DFT results

compound	symmetry	case	functional	remark	computed smallest direct gap [eV]	lab value
In3BP2As2	Pmm2	-	hybrid DFT (HSE06)	-	0.599	-
PbSe	Cmcm	in the unit cell of PbS	HSE06@PBE	doubtful	1.245	unstrained PbSe (rocksalt, Fm-3m): smallest direct gap 0.29 eV (300 K, direct)
NaKH4N2	Pm	under 1.5 GPa pressure	DFT (r2SCAN)	-	2.556	-
Ga4TeSe3	P3m1	+1.2% uniaxial deformation along [11-20]	PBE0@PBE	-	1.730	-
h-MgO	P63/mmc	-	DFT-PBEsol	-	3.289	MgO (Fm-3m): band gap 7.8 eV (direct)
fergusonite NbLaO4	C2/c	-0.5% biaxial strain parallel to (010)	DFT-PBEsol	-	3.807	NbLaO4 (C2/c): optical gap 4.35 eV (from a fit that allows for excitons, at an unstated temperature, by diffuse reflectance, on a powder)
high quartz (SiO2)	-	under 6 GPa pressure	hybrid DFT (HSE06)	-	7.574	SiO2 (P42/mnm) at ambient pressure: optical gap 8.75 eV (single crystal, 290 K, optical absorption threshold)
PdPtRb4F12	R-3m	-1.6% biaxial strain parallel to (0001)	DFT-PBE	-	1.550	-
rutile SnO2	P42/mnm	-0.75% uniaxial strain along [100]	hybrid DFT (HSE06)	-	2.849	unstrained SnO2 (tetragonal, P42/mnm): band gap 3.6 eV
InScYN3	P3m1	+3% biaxial strain parallel to (0001)	DFT-PBEsol	-	1.884	-
Ti2SrPbO6	Amm2	-	DFT-PBE	-	2.608	-
La4N2Se3	Pnnm	-	HSE06@PBE	-	2.269	-
ε-Bi2O3	Pccn	+1% biaxial strain parallel to (100)	PBE+D3	-	2.287	unstrained Bi2O3 (β, tetragonal, P-421c): band gap 2.58 eV
Zn7S5Se2	I-4m2	-	DFT-PBEsol	-	1.711	-
B3 AgBr	-	+0.5% biaxial strain parallel to (001)	DFT (r2SCAN)	-	1.477	unstrained AgBr (phase not stated): smallest direct gap 4.44 eV (4.2 K, exciton peak plus binding energy, optical absorption)
GaCuCl4	Cmmm	under 6 GPa pressure	hybrid DFT (HSE06)	-	1.784	-